Compound & Symmetry & System & Method & Calculated direct gap Eg,dir [eV] & observed \\
\hline
orthorhombic HfGeTe₄ & Cmc2₁, No. 36 & (110) slab, film 7.7 angstroms in thickness & HSE06@PBE & 1.228 & - \\
Na2CdSnSe4 & C2/m & - & PBE0@PBE & 1.673 & - \\
MgZnO2 & P4/mmm & - & PBE+D3 & 2.935 & MgZnO2 (alloy, P63mc): band gap 4.5 eV (film) \\
trigonal SnSi₂Ge₃ & P3m1, No. 156 & - & DFT-HSE06 & 0.540 & - \\
Rb2PdC2 & P-3m1 & (11-20) surface, 8.0 Å film & DFT-PBEsol & 1.020 & bulk Rb2PdC2 (P-3m1): smallest direct gap 2.77 eV (powder, diffuse reflectance) \\
MgO & - & (001)-cut slab, ~8 Å thick & DFT-HSE06 & 4.960 & - \\
HfZrO4 & Pmmn & (010) surface, 5.4 Å film & DFT-PBEsol & 2.500 & - \\
trigonal Hf₃ZrS₈ & P3̄m1, No. 164 & - & DFT (LDA) & 0.751 & - \\
cubic BAs & F4̄3m, No. 216 & (110) slab, film 6.7 angstroms in thickness & PBE+D3(BJ) & 1.644 & bulk BAs (zinc blende, F-43m): smallest direct gap 4.12 eV (300 K, spectroscopic ellipsometry) \\
SnGeO₄ & - & (001)-cut slab, film thickness ca. 8 Å, Miller indices {101} in the underlying tetragonal lattice, S substitution at the outermost O positions & DFT-HSE06 & 1.670 & - \\
PbO & Pmn21 & - & r2SCAN+rVV10 & 2.140 & PbO (P4/nmm): smallest direct gap 2.84 eV (300 K, optical absorption) \\
orthorhombic Cd₄ZnTe₅ & Imm2, No. 44 & (100) slab, film 9.2 angstroms in thickness & DFT-HSE06 & 2.210 & bulk Cd4ZnTe5 (alloy, F-43m): band gap 1.57 eV (300 K, optical transmission cut-on) \\
tetragonal ScAlN₂ & P4/mmm, No. 123 & (110) slab, film 6.4 angstroms in thickness & DFT (LDA) & 1.297 & - \\
monoclinic Ge₂STe & Cm, No. 8 & - & DFT (LDA) & 0.427 & - \\
Bi2SeTe2 & R3m & sheet, 2 layers & optB88-vdW & 0.567 & bulk Bi2SeTe2 (kawazulite, rhombohedral tetradymite-type, R-3m): band gap 0.3 eV (single crystal, 295 K, infrared reflectance with Kramers-Kronig analysis) \\
2H beta-GaSe & - & freestanding sheet, 1-layer-thick film & PBE0@PBE & 3.692 & bulk GaSe (P63/mmc): smallest direct gap 1.97 eV (powder, diffuse reflectance) \\
orthorhombic Al₄BSb₅ & Imm2, No. 44 & (100) slab, film 4.2 angstroms in thickness & DFT-PBEsol & 1.256 & - \\
trigonal Cd₂PI & P3m1, No. 156 & (112̄0) slab, film 6.5 angstroms in thickness & DFT-r2SCAN & 1.794 & - \\
Ruddlesden–Popper LiLaTiO₄ & - & (100) slab, film 7.5 angstroms in thickness & DFT-r2SCAN & 3.428 & - \\
monoclinic In₂SeS & Cm, No. 8 & - & PBE+D3(BJ) & 0.541 & - \\
cubic NaO₃Br & P2₁3, No. 198 & (001) slab, film 10.0 angstroms in thickness & DFT-PBE & 4.454 & - \\
monoclinic Ge₂SSe & P2₁/m, No. 11 & freestanding sheet, 2L & rev-vdW-DF2 & 1.284 & bulk Ge2SSe (alloy, Pnma): smallest direct gap 1.38 eV (polarised absorption and photoreflectance) \\
CsO3Cl & Pmn21 & (100) surface, 9.8 Å film & PW91 & 5.207 & - \\
orthorhombic Al₅PAs₃Sb & Imm2, No. 44 & (010) slab, film 8.2 angstroms in thickness & DFT-HSE06 & 1.873 & - \\
CaCl2 & Fm-3m & (111) surface, 7.6 Å film & DFT-r2SCAN & 5.892 & bulk CaCl2 (Pnnm): band gap 10.5 eV (single crystal, XPS and quantum yield) \\
trigonal Ga₂AlP₂As & P3m1, No. 156 & (112̄0) slab, film 5.9 angstroms in thickness & PW91 & 0.518 & - \\
beta-MgCl₂ & P3̄m1, No. 164 & freestanding sheet, 2L & PBE0@PBE & 8.075 & bulk MgCl2 (R-3m): band gap 9.2 eV \\
orthorhombic Sn₂AsBr & Pmn2₁, No. 31 & freestanding sheet, 2L & vdW-DF-cx & 0.839 & - \\
monoclinic SnGeS₂Se₂ & Pm, No. 6 & - & HSE06@PBE & 1.076 & - \\
trigonal Ge₂Sb₂Se₅ & P3̄m1, No. 164 & - & DFT-r2SCAN & 0.339 & - \\
monoclinic LaAsO₃ & P2₁/m, No. 11 & (001) slab, film 6.1 angstroms in thickness & BLYP & 3.218 & - \\
hexagonal Ge₃Si & P6₃mc, No. 186 & (101̄0) slab, H-capped slab of thickness 10.3 Å & DFT-HSE06 & 1.537 & - \\